DFT results

With HSE06, we obtain for Ba$_{2}$OTe (P4/nmm) (biaxial ε$_{∥}$ = -3%, (001) plane) a calculated smallest direct gap of 2.558 eV, a median energy of the optical transitions of 6.607 eV, an energy relative to the unstrained cell of 20.49 meV/atom and a mean in-plane stress, positive in tension of -3.504 GPa. In experiments on Ba2OTe (P4/nmm), the optical gap is 2.93 eV (for light polarised perpendicular to c, at an unstated temperature, by optical absorption, on a thin flake of a single crystal). Calculations on Al6Te2Se3S (P3m1) with HSE06+D3(BJ) yield a calculated smallest direct gap of 2.309 eV and a hole mass (harmonic mean over directions) of 0.323 m_e. With PBEsol, we obtain for AuTaBr$_{6}$ (R$\bar{3}$) a calculated smallest direct gap of 0.813 eV. With HSE06, we obtain for HfRuBr$_{6}$ (P$\bar{3}$1m) a calculated smallest direct gap of 2.792 eV. Calculations on C$_{6}$H$_{6}$N$_{2}$O$_{2}$S (P$\bar{1}$) with HSE06+D3(BJ) yield a calculated smallest direct gap of 3.746 eV. With revTPSS, we obtain for MgHg2Se3 (Cc) a calculated smallest direct gap of 0.369 eV. With PBEsol, we obtain for ordered Hf$_{2}$Pt$_{2}$Al$_{0.5}$In$_{0.5}$Sb (I$\bar{4}$) a calculated smallest direct gap of 0.941 eV. Calculations on K$_{2}$Ge$_{2}$Se$_{5}$ (P2$_{1}$/c) with HISS yield a calculated smallest direct gap of 3.367 eV. With PBEsol, we obtain for scheelite-type CaMoO$_{4}$ (I4$_{1}$/a) (+2.25% [110]/[001] shear strain) a calculated smallest direct gap of 3.353 eV. Experimentally, unstrained CaMoO4 (I41/a) has a band gap of 3.87 eV (powder, optical band gap). With HSE06, we obtain for Si$_{3}$CSe$_{8}$ (C2) a calculated smallest direct gap of 2.693 eV and a hole mass (harmonic mean over directions) of 1.127 m_e. With DD-RSH-CAM, we obtain for C$_{12}$H$_{12}$S$_{4}$ (P2$_{1}$/c) a calculated smallest direct gap of 3.434 eV. With SCAN0, we obtain for PdGa$_{2}$F$_{8}$ (C2/m) (at a pressure of 4 GPa) a calculated smallest direct gap of 3.997 eV.